Calculated properties

Formula & Space group & System & measured & Method & Remark & Result \\
\hline
rock-salt ZrC & - & - & shear modulus 170 GPa (single crystal), Young's modulus 400 GPa (298 K), C11 472 GPa (rock salt, single crystal), C12 98.7 GPa (single crystal, 298 K, carbon-deficient, ZrC0.89 to ZrC0.94) & DFT (PBEsol) & - & density of states within about 0.2 eV of the Fermi level 0.153 states/eV per atom; mean Fermi velocity 5.631 10⁵ m/s; shear modulus (Hill average) 171.6 GPa; Young's modulus (Hill average) 414.6 GPa; elastic constant C11 499.5 GPa; elastic constant C12 105.2 GPa \\
Al$_4$AsSb$_3$ & Cmmm & - & - & PW91 & - & density of states within about 0.2 eV of the Fermi level 0.460 states/eV per atom \\
CoCuC2 & Amm2 & - & - & DFT (PBE) & doubtful & density of states within about 0.2 eV of the Fermi level 0.635 states/eV per atom \\
zirconium niobium nitride (Zr$_2$NbN$_3$) & Immm & +2.4% (001) biaxial strain & - & rev-vdW-DF2 & - & density of states within about 0.2 eV of the Fermi level 0.380 states/eV per atom \\
VWCN & R3m & uniaxial [0001] strain of +1% & - & LAK & - & density of states within about 0.2 eV of the Fermi level 0.407 states/eV per atom; mean Fermi velocity 4.791 10⁵ m/s \\
Pt$_6$GeSi$_2$ & P31m & at 6 gigapascals & - & DFT (PBE) & - & density of states within about 0.2 eV of the Fermi level 0.181 states/eV per atom \\
intermetallic NiCu$_5$Al$_2$ & R$\bar{3}$m & -3% (11$\bar{2}$0) biaxial strain & - & DFT-LDA & - & density of states within about 0.2 eV of the Fermi level 0.303 states/eV per atom \\
Fe3Co3Ni2 & Pmmm & - & - & optB88-vdW & - & density of states within about 0.2 eV of the Fermi level 0.918 states/eV per atom; spin polarisation near the Fermi level -57.29 %; largest spin moment on one atom 2.626 μB \\
hcp Ir & P6$_3$/mmc & - & Ir (Fm-3m): Young's modulus 528 GPa; Ir (fcc, Fm-3m): shear modulus 210 GPa (293 K) & DFT (PBE) & - & density of states within about 0.2 eV of the Fermi level 1.213 states/eV per atom; mean Fermi velocity 5.457 10⁵ m/s; shear modulus (Hill average) 145.2 GPa; Young's modulus (Hill average) 382.3 GPa; elastic constant C11 598.0 GPa; elastic constant C12 201.4 GPa \\
intermetallic RuCoNiAl$_6$ & P3m1 & constrained to the RuCoNiSi$_6$ lattice & - & DFT (PBE) & - & density of states within about 0.2 eV of the Fermi level 0.449 states/eV per atom \\
manganese aluminum carbide (Mn$_3$AlC) & Pm$\bar{3}$m & uniaxial [110] strain of -0.8% & unstrained Mn3AlC (perovskite type, Pm-3m): ordered moment 1.25 μB (for Mn) & DFT (PBE) & - & density of states within about 0.2 eV of the Fermi level 0.761 states/eV per atom; spin polarisation near the Fermi level -41.98 %; largest spin moment on one atom 1.349 μB; energy relative to the unstrained cell 0.687 meV/atom; uniaxial stress, positive in tension -2.490 GPa \\
copper telluride (CuTe) & F$\bar{4}$3m & - & - & DFT (PBE) & - & density of states within about 0.2 eV of the Fermi level 0.782 states/eV per atom; mean Fermi velocity 5.954 10⁵ m/s; shear modulus (Hill average) 7.40 GPa; Young's modulus (Hill average) 21.26 GPa; elastic constant C11 60.25 GPa; elastic constant C12 52.96 GPa \\
Cu2CdSiO4 & P4mm & - & - & DFT (PBE) & - & density of states within about 0.2 eV of the Fermi level 0.502 states/eV per atom \\
Ni$_4$SiGe$_3$ & Pm & -2.4% (100) biaxial strain & - & DFT (PBE) & - & density of states within about 0.2 eV of the Fermi level 0.278 states/eV per atom \\
VMnAs & P4/nmm & - & - & DFT (PBEsol) & doubtful & density of states within about 0.2 eV of the Fermi level 1.037 states/eV per atom \\
intermetallic Ag$_5$AuSn$_2$ & Amm2 & constrained to the Cu$_5$AuSn$_2$ lattice & - & DFT (PBE) & - & density of states within about 0.2 eV of the Fermi level 0.223 states/eV per atom \\